Formula & Space group & Case & experiment & Functional & Result \\
\hline
Mg$_{3}$Zn$_{2}$S$_{5}$ & I4/mmm & - & - & DFT (PBEsol) & a-axis length 3.620 Å; lattice constant c 25.59 Å; density 3.605 g/cm^3; average nearest-neighbor distance ⟨d$_{NN}$⟩ 2.541 Å \\
Ca$_{3}$WO$_{6}$ & R$\bar{3}$ & +1% biaxial strain in the (0001) plane & - & r2SCAN meta-GGA & a-axis length 9.484 Å; lattice constant c 10.88 Å; density 4.702 g/cm^3; average nearest-neighbor distance ⟨d$_{NN}$⟩ 2.047 Å; minimum first-shell distance around W 1.936 Å; longest W bond length in the first coordination shell 1.943 Å \\
CuIn$_{2}$Se$_{3}$Br & P1 & +1% uniaxial strain along [100] & - & DFT (PBE) & a-axis length 5.924 Å; unit cell dimension b 5.955 Å; lattice constant c 7.127 Å; density 4.896 g/cm^3; average nearest-neighbor distance ⟨d$_{NN}$⟩ 2.500 Å; minimum first-shell distance around Br 2.745 Å \\
Ag$_{3}$Zn$_{3}$Ge$_{2}$ & Pmm2 & +2.4% biaxial strain in the (001) plane & - & r2SCAN meta-GGA & a-axis length 4.713 Å; unit cell dimension b 5.928 Å; lattice constant c 4.800 Å; density 8.234 g/cm^3; average nearest-neighbor distance ⟨d$_{NN}$⟩ 2.762 Å; minimum first-shell distance around Zn 2.741 Å \\
CrMoO$_{6}$ & Imma & at 4.5 GPa & - & r2SCAN meta-GGA & a-axis length 7.127 Å; unit cell dimension b 7.155 Å; lattice constant c 8.164 Å; density 3.892 g/cm^3; average nearest-neighbor distance ⟨d$_{NN}$⟩ 1.723 Å; mean bond length between the Cr site and its 5 nearest neighbours 1.760 Å \\
PdAuAl$_{4}$ & R$\bar{3}$m & at 5 GPa & - & DFT (PBE) & a-axis length 4.176 Å; lattice constant c 20.60 Å; density 6.587 g/cm^3; average nearest-neighbor distance ⟨d$_{NN}$⟩ 2.531 Å; minimum first-shell distance around Al 2.506 Å; longest Al bond length in the first coordination shell 2.949 Å \\
La$_{2}$FeAlO$_{6}$ & P4/mmm & at 6 GPa & - & DFT (PBE) & a-axis length 3.785 Å; lattice constant c 7.631 Å; density 6.935 g/cm^3; average nearest-neighbor distance ⟨d$_{NN}$⟩ 2.044 Å; minimum first-shell distance around La 2.677 Å; longest La bond length in the first coordination shell 2.689 Å \\
MnFePtNi & P4mm & -1.6% biaxial strain in the (110) plane & - & DFT (PBEsol) & a-axis length 2.688 Å; lattice constant c 6.873 Å; density 12.20 g/cm^3; average nearest-neighbor distance ⟨d$_{NN}$⟩ 2.485 Å; minimum first-shell distance around Ni 2.434 Å; longest Ni bond length in the first coordination shell 2.688 Å \\
ScZnInO$_{4}$ & R3m & - & - & DFT (PBEsol) & a-axis length 3.395 Å; lattice constant c 26.38 Å; density 5.471 g/cm^3; average nearest-neighbor distance ⟨d$_{NN}$⟩ 2.025 Å; minimum first-shell distance around In 2.204 Å; longest In bond length in the first coordination shell 2.231 Å \\
SrGa$_{4}$ & I4/mmm & - & a = 4.43, c = 10.71 Å (BaAl4 type) & DFT (PBEsol) & a-axis length 4.392 Å; lattice constant c 10.64 Å; density 5.932 g/cm^3; average nearest-neighbor distance ⟨d$_{NN}$⟩ 2.712 Å \\
CuV$_{2}$O$_{6}$ & P$\bar{1}$ & +1.5% biaxial strain in the (010) plane & CuV2O6 (triclinic, P-1): a = 9.168, b = 3.543, c = 6.478 Å (crystal structure determination, on the paper's own axes) & DFT (PBEsol) & a-axis length 3.642 Å; unit cell dimension b 4.931 Å; lattice constant c 6.800 Å; density 3.755 g/cm^3; average nearest-neighbor distance ⟨d$_{NN}$⟩ 1.738 Å; minimum first-shell distance around V 1.659 Å \\
W$_{4}$CrN$_{5}$ & I4/m & at 3 GPa & - & DFT (PBEsol) & a-axis length 6.829 Å; lattice constant c 4.197 Å; density 14.55 g/cm^3; average nearest-neighbor distance ⟨d$_{NN}$⟩ 2.084 Å; mean bond length between the Cr site and its 6 nearest neighbours 2.058 Å \\
Al$_{8}$As$_{7}$Sb & Pm & +2.4% uniaxial strain along [010] & - & r2SCAN meta-GGA & a-axis length 9.614 Å; unit cell dimension b 4.145 Å; lattice constant c 9.615 Å; density 3.740 g/cm^3; average nearest-neighbor distance ⟨d$_{NN}$⟩ 2.471 Å; minimum first-shell distance around Sb 2.610 Å \\
B$_{2}$NP & P$\bar{6}$m2 & at 4 GPa & - & r2SCAN+D3(BJ) & a-axis length 2.889 Å; lattice constant c 6.586 Å; density 2.324 g/cm^3; average nearest-neighbor distance ⟨d$_{NN}$⟩ 1.668 Å; minimum first-shell distance around B 1.668 Å; longest B bond length in the first coordination shell 1.668 Å \\
15R-SiC & R3m & -0.5% uniaxial strain along [0001] & unstrained SiC (15R, R3m): a = 3.073 Å, density = 3.21 g/cm³ & DFT (PBEsol) & a-axis length 3.082 Å; lattice constant c 37.61 Å; density 3.229 g/cm^3; average nearest-neighbor distance ⟨d$_{NN}$⟩ 1.884 Å; minimum first-shell distance around Si 1.883 Å; longest Si bond length in the first coordination shell 1.889 Å \\
Mo3SnS5Se3 & P3m1 & -1% uniaxial strain along [11-20] & - & PBE+D3(BJ) & a-axis length 3.306 Å; lattice constant c 24.42 Å; density 5.811 g/cm^3; average nearest-neighbor distance ⟨d$_{NN}$⟩ 2.486 Å; minimum first-shell distance around Se 2.528 Å; longest Se bond length in the first coordination shell 2.546 Å \\
Fe$_{2}$CoNiB$_{2}$ & Fmm2 & +0.75% biaxial strain in the (001) plane & - & DFT-LDA & a-axis length 4.130 Å; unit cell dimension b 6.895 Å; lattice constant c 6.998 Å; density 8.365 g/cm^3; average nearest-neighbor distance ⟨d$_{NN}$⟩ 2.090 Å; minimum first-shell distance around Fe 2.111 Å \\
Sr$_{2}$HfTiO$_{6}$ & Amm2 & -1.5% biaxial strain in the (100) plane & - & DFT (PBE) & a-axis length 8.067 Å; unit cell dimension b 5.689 Å; lattice constant c 5.757 Å; density 6.255 g/cm^3; average nearest-neighbor distance ⟨d$_{NN}$⟩ 2.083 Å; minimum first-shell distance around Sr 2.670 Å \\
VFeP$_{2}$S$_{6}$ & C2 & +2% biaxial strain in the (001) plane & - & rVV10 & a-axis length 5.964 Å; unit cell dimension b 10.68 Å; lattice constant c 6.591 Å; density 2.989 g/cm^3; average nearest-neighbor distance ⟨d$_{NN}$⟩ 2.156 Å; minimum first-shell distance around S 2.059 Å \\
Pt$_{3}$SSe$_{5}$ & P3m1 & -1.5% biaxial strain in the (0001) plane & - & PBE+D3(BJ) & a-axis length 3.685 Å; lattice constant c 14.65 Å; density 9.758 g/cm^3; average nearest-neighbor distance ⟨d$_{NN}$⟩ 2.491 Å; minimum first-shell distance around Pt 2.435 Å; longest Pt bond length in the first coordination shell 2.509 Å \\
Mg2SnGeO6 & R3 & +1% biaxial strain in the (0001) plane & - & DFT (PBE) & a-axis length 5.232 Å; lattice constant c 13.94 Å; density 5.066 g/cm^3; average nearest-neighbor distance ⟨d$_{NN}$⟩ 1.987 Å; minimum first-shell distance around Mg 2.047 Å; longest Mg bond length in the first coordination shell 2.259 Å \\
CuV$_{2}$N$_{2}$O$_{10}$ & P2$_{1}$/c & - & - & PBE+U & a-axis length 10.47 Å; unit cell dimension b 6.056 Å; lattice constant c 7.089 Å; ∠(a, c) of the conventional cell 107.8 ° \\
L11 NiCu & R-3m & -1% biaxial strain in the (0001) plane & - & DFT (PBEsol) & a-axis length 2.449 Å; lattice constant c 12.28 Å; density 9.551 g/cm^3; average nearest-neighbor distance ⟨d$_{NN}$⟩ 2.449 Å; minimum first-shell distance around Cu 2.449 Å; longest Cu bond length in the first coordination shell 2.487 Å \\
W4S3Se5 & P3m1 & -1.5% biaxial strain in the (0001) plane & - & PBE+D3(BJ) & a-axis length 3.181 Å; lattice constant c 25.17 Å; density 9.234 g/cm^3; average nearest-neighbor distance ⟨d$_{NN}$⟩ 2.463 Å; minimum first-shell distance around W 2.405 Å; longest W bond length in the first coordination shell 2.525 Å \\